Calculated properties

- GaScSi<sub>2</sub>O<sub>7</sub> (space group C2): GGA-PBEsol a 6.331 Å, unit-cell edge length b 8.307 Å, lattice parameter c 4.655 Å, D<sub>calc</sub> 3.923 g/cm^3, average nearest-neighbor distance 1.706 Å, average distance d<sub>avg</sub> from Ga to the 6 nearest atoms 2.004 Å
- SiO<sub>2</sub> (space group Pna2<sub>1</sub>), Sb<sub>Si</sub>, 25% Sb-doped: GGA-PBEsol a 5.035 Å, unit-cell edge length b 7.670 Å, lattice parameter c 5.041 Å, avg. dopant–NN distance (4 neighbors) 1.984 Å, per-atom volume change ΔV/V<sub>0</sub> 5.801 %
- Hf3Zr3N4O6 (space group Cm), V substituting for Hf (site 3 of 3), 16.7% V: r²SCAN a 10.48 Å, unit-cell edge length b 4.000 Å, lattice parameter c 10.59 Å, avg. dopant–NN distance (6 neighbors) 2.063 Å, per-atom volume change ΔV/V<sub>0</sub> -1.713 %
- ZnWO4 (space group P2/c): r²SCAN a 4.674 Å, unit-cell edge length b 5.725 Å, lattice parameter c 4.913 Å, conventional unit-cell parameter β 90.57 ° [measured: a = 4.698, b = 5.722, c = 4.928 Å (powder XRD, on the paper's own axes)]